Task: estimate the GGA-PBEsol result for the (100) surface of RuSiAsP (Pmc21).
Answer: surface energy per unit area 1.42 J/m²

Q: What does r²SCAN+rVV10 give for rhombohedral Ba6Sb2Te3 (R-3c)?
A: The atomic volume is 42.9 Å³/atom.

Task: estimate the r²SCAN+U result for cubic CdFe16Ge7O32 (P-43m).
Answer: bulk modulus K 180 GPa

Task: estimate the r²SCAN result for FeCoSn (P21/m).
Answer: magnetization M 1.50 Bohr magnetons per atom
When FeCoSn (P63/mmc) is measured, the saturation moment per atom is 0.8567 μB (polycrystal, 5 K, SQUID magnetometry).